Simulation summary

Crystal	Space group	Case	Method	Remark	Result	experimental value
Zn6MnO8	#225	-	GGA-PBEsol	-	mass density 6.275 g cm⁻³; average nearest-neighbor distance ⟨d_NN⟩ 2.020 angstrom; lattice constant a 8.476 angstrom; average nearest-neighbor distance at the 6-coordinate Zn site 2.126 angstrom	-
Pt2Si3	#164	using the Pt2Al3 cell parameters	PBEsol+SOC	-	near-Fermi-level density of states (DOS, window half-width ≈ 0.2 eV) 0.436 states/eV per atom	-
TaW7	Cmmm	-	rev-vdW-DF2	-	near-Fermi-level density of states (DOS, window half-width ≈ 0.2 eV) 0.398 states/eV per atom; relative energy E_rel (reference: Immm structure) -0.39 meV per atom	-
NbVSe4	Pm	on the lattice of NbMoSe4	rVV10	-	near-Fermi-level density of states (DOS, window half-width ≈ 0.2 eV) 0.437 states/eV per atom; degree of spin polarisation around E_F -52.99 %; arithmetic mean of the Voigt and Reuss shear moduli 22.86 GPa; E_VRH 58.59 GPa; largest atomic spin magnetic moment 1.138 μB; Hill-averaged Poisson ratio 0.282	-
hexagonal WC	P-6m2	-	SCAN	-	formation energy per atom -0.1 eV atom⁻¹	formation enthalpy -40.1 kJ/mol, or -0.208 eV per atom (at 298 K, by combustion calorimetry)
YRu	#221	uniaxially strained by -0.75% along [111]	MN12-SX	-	near-Fermi-level density of states (DOS, window half-width ≈ 0.2 eV) 0.457 states/eV per atom; Fermi-surface average of v_F 9.936 10⁵ m/s	-
ordered Hg0.8Zn0.2Se0.8Te0.2	#44	-	Stillinger-Weber (force field)	-	arithmetic mean of the Voigt and Reuss shear moduli 19.43 GPa; E_VRH 51.89 GPa; Hill-averaged Poisson ratio 0.336; aggregate compressional wave velocity V_P 3.184 km s⁻¹; speed of sound (shear waves, polycrystal) 1.583 km s⁻¹; θ_D from the mean sound velocity 174.0 K	-
V2CrFe	#225	using the V2MoFe cell parameters	BLYP	doubtful	Fermi-surface average of v_F 2.191 10⁵ m/s	-
MgGe2O5	Cmcm	-	MACE-MPA-0 (machine-learned potential)	-	formation energy per atom -2.0 eV atom⁻¹	-
Ti2NbPt	#40	-	GGA-PBEsol	-	calculated electronic band gap 0.0 eV	-
ordered InTe0.25Se0.25S0.5	#1	-	PBEsol+D3	-	calculated direct band gap 0.584 eV	-
Al8N2P4SbAs	#42	uniaxially strained by +3% along [001]	PET-OMat-S (machine-learned potential)	-	strain energy 3.613 meV per atom; uniaxial stress (tension positive) 1.991 GPa	-